First-principles data

formula & space group & case & functional & result & measured \\
\hline
MnGe (manganese monogermanide) & No. 194 & (10$\bar{1}$2) facet & r2SCAN meta-GGA & surface energy 1.26 J/m2 & - \\
KNa4Cl5 & R-3m & - & r2SCAN+rVV10 & volume 23.1 Å³/atom & - \\
KEu$_2$Cl$_7$ & No. 14 & - & HSE06 hybrid DFT & formation energy -2.14 eV/atom & - \\
Na$_2$MgSiO$_4$ & No. 7 & - & the RPA on the volume (on PBEsol's orbitals) & volume by the RPA 12.70 Å³ per atom & volume 12.65 Å³/atom (diffraction) \\